Simulation summary

[DFT-PBEsol] YLuAl2O6 (I-42m, #121), fixed LaLuAl2O6 cell: mean distance to the nearest neighbour = 1.984 Å, mean distance from the Y site to its 12 nearest neighbours = 2.650 Å
[WC] Zn3Sb2 (Pn-3m, #224), P = 4.5 GPa: volume = 23.0 Å³ per atom
[DFT-PBE] Ti2SiGe (Pmmm, #47), uniaxial strain ∥ [100]: +1.6%: calculated band gap = 0.00 eV
[DFT-PBEsol] CdPbSeTe (P3m1, #156) (remark: doubtful: it includes the strain energy of another functional's geometry): energy of formation = -0.28 eV per atom
[MS2] ZrTaC2 (Fd-3m, #227) (remark: doubtful: it includes the strain energy of another functional's geometry): energy of formation = -0.82 eV per atom
[PET-MAD-S 1.6 (machine-learned potential)] GaAlN2 (R3m, #160), biaxial ε∥ = +2%, (11-20) plane: volume = 11.3 Å³ per atom
[DFT-PBEsol] Cs4SeS4 (P-43m), +4.5% biaxial strain in the (111) plane: lowest optical phonon at the zone centre (negative if imaginary) = 21.67 cm⁻¹, mean electronic relative permittivity = 4.244, long-wavelength refractive index (mean over directions) = 2.060
[DFT (LDA)] Cu2InGaO4 (C2/m, #12) (remark: doubtful): hole mass (harmonic mean over directions) = 2.807 m_e
[PBE+D3(BJ)] YTaBr7Cl (P1, #1), biaxial ε∥ = -2.4%, (100) plane (remark: doubtful): hole mass (harmonic mean over directions) = 2.244 m_e
[DFT-PBEsol] wurtzite GaP, uniaxial strain ∥ [1-100]: +1.5% (remark: doubtful): static permittivity = 12.4 [expt.: unstrained GaP (zincblende, F-43m): static permittivity 11.1 (298 K)]
[HSE06@PBE] SnGeS4 (P-3m1, #164), [11-20], [0001] shear strain component = +1.12%: calculated band gap = 1.34 eV
[PET-OMAD-S (machine-learned potential)] C40 TaSi2: shear modulus (Hill average) = 127.2 GPa, Young's modulus (Hill average) = 308.5 GPa, elastic constant C11 = 338.7 GPa, elastic constant C12 = 71.07 GPa, elastic constant C13 = 102.8 GPa, elastic constant C33 = 391.0 GPa [expt.: shear modulus 151 GPa (295 K, resonant ultrasound spectroscopy), Young's modulus 337 GPa (293 K), C11 375.3 GPa (resonant ultrasound spectroscopy), C12 78.4 GPa (resonant ultrasound spectroscopy), C13 90.1 GPa (resonant ultrasound spectroscopy), C33 467.7 GPa (resonant ultrasound spectroscopy)]
[DFT-PBEsol] Nb2CrMnP2 (Pmn21, #31): net moment = 0.47 μB per atom
[rVV10] GeSb2S2Te2, sheet, +0.8% biaxial strain in its plane: mean distance to the nearest neighbour = 2.842 Å, height between the outermost atoms = 10.87 Å, shortest distance from Sb to its first shell of neighbours = 2.732 Å, longest distance from Sb to its first shell of neighbours = 3.210 Å
[MACE-MPA-0 (machine-learned potential)] La3LuO6 (Cm, #8): volume = 15.8 Å³ per atom
[PBE+D3(BJ)] BiTeCl (P63mc, #186), biaxial ε∥ = -1%, (0001) plane: volume = 32.1 Å³ per atom
[PET-OMAD-S (machine-learned potential)] In2PAs (R3m, #160), biaxial ε∥ = -1.2%, (0001) plane: volume = 26.4 Å³ per atom
[PBE+D3(BJ)] SnO, 2D sheet, uniaxially strained by +1% along a shortest lattice vector: ionization potential = 5.43 eV
[DFT-PBE] Nd2SbO2 (I4/mmm), -2% biaxial strain in the (110) plane (remark: doubtful: the reference from which the result counts may be unsound): energy relative to the unstrained cell = -45.64 meV/atom
[SevenNet-l3i5 (machine-learned potential)] Cr3GaB4 (Pmmm, #47): volume = 9.0 Å³ per atom
[BLYP] B2 RuAl (Pm-3m): calculated band gap = 0.00 eV [expt.: band gap 0 eV (metallic, no gap)]
[PBE+D3(BJ)] H4MgZnO4 (C2/m), +1.5% uniaxial strain along [010]: volume = 8.1 Å³ per atom
[LAK] Bh CoPt: density of states within about 0.2 eV of the Fermi level = 0.797 states/eV per atom, mean Fermi velocity = 4.430 10⁵ m/s, spin polarisation near the Fermi level = -67.14 %, largest spin moment on one atom = 2.152 μB [expt.: CoPt (CuAuI type, P4/mmm): ordered moment 1.6 μB (for Co, ordered)]
[DFT-PBE] chalcopyrite BeSiN2, uniaxial strain ∥ [001]: +1.2%: static permittivity = 8.7